r²SCAN+rVV10 gives Al2AsGaS3 (No. 25) a volume per atom of 22.1 Å³/atom. r2SCAN meta-GGA gives O24Pr4Rh7Sc5 (No. 1) a volume per atom of 11.5 Å³/atom. In the lab, ZnO (P63mc) shows a volume of 11.90 Å³/atom (293 K, diffraction). r2SCAN meta-GGA predicts that rock-salt ZnO (Fm-3m) has a volume per atom of 9.7 Å³/atom. Experiment gives OSeTh (P4/nmm) a volume of 18.88 Å³/atom (100 K, diffraction). r²SCAN+rVV10 predicts that OSeTh (No. 129) has a volume per atom of 19.0 Å³/atom.